DFT results

[HSE] HoVO4 (holmium vanadium oxide) (space group P4/nbm) (remark: 4f levels left out): calculated energy gap = 3.7 eV; vs measured: HoVO4 (I41/amd): band gap = 3.79 eV (optical absorption)
[HSE] CaMn3O4 (calcium manganese oxide) (space group I-42m): calculated energy gap = 2.2 eV